Computed values

When unstrained LaAlO3 (R-3c) is measured, the volume is 11.05 Å³/atom (diffraction). Calculations on rhombohedral LaAlO3 (R-3c) (-1% biaxial strain in the (0001) plane) with PBE yield a volume of 11.0 Å³/atom.

Calculations on LiNa2CuTe2 (P-6m2) with r²SCAN+D3(BJ)-ATM yield a volume of 23.5 Å³/atom.

In the lab, SnP3 (R-3m) at ambient pressure shows a volume of 20.65 Å³/atom (diffraction). With PBE, we obtain for SnP3 (R-3m) (at 2 GPa) a volume of 20.7 Å³/atom.

With GFN1-xTB (tight binding), we obtain for W4S7Te (P3m1) (+1.5% uniaxial strain along [11-20]) a volume of 17.4 Å³/atom.

Measurements on InTaO4 (P2/c) find a volume of 11.98 Å³/atom (diffraction). With PBE, we obtain for wolframite-type indium orthotantalate a volume of 12.5 Å³/atom.

With MACE-MPA-0 (machine-learned potential), we obtain for In2ScAlO6 (P4/mmm) a volume of 12.0 Å³/atom.

With r2SCAN, we obtain for Hf2GeSiSe2 (P-4m2) a volume of 18.5 Å³/atom.

Calculations on TaNb2CN2 (Immm) with MACE-MPA-0 (machine-learned potential) yield a volume of 11.1 Å³/atom.

In the lab, unstrained Li2AuSb (F-43m) shows a volume of 16.71 Å³/atom (diffraction). Calculations on Li2AuSb (F-43m) (+0.8% strain applied along the [111] axis) with MACE-MPA-0 (machine-learned potential) yield a volume of 18.0 Å³/atom.

With PBE, we obtain for Pd2HgAg (C2/m) (under biaxial strain of +2% in the (010) plane) a volume of 17.6 Å³/atom.

Calculations on Ge2Al2O5 (P-3m1) with r²SCAN+rVV10 yield a volume of 10.9 Å³/atom.

Calculations on γ-indium(II) selenide (R3m) with PET-OMAD-S+D3(BJ) (machine-learned potential) yield a volume of 27.3 Å³/atom.

With Stillinger-Weber (force field), we obtain for ordered HgS0.2Se0.8 (R3m) (+1% strain applied along the [0001] axis) a volume of 27.6 Å³/atom.

With PBEsol, we obtain for In2PAs (P-4m2) a volume of 26.8 Å³/atom.

With r2SCAN, we obtain for Co2PdNi2 (R-3m) a volume of 11.7 Å³/atom.

With PET-OMat-S (machine-learned potential), we obtain for double perovskite Cs2AgInBr6 (Fm-3m) a volume of 35.2 Å³/atom.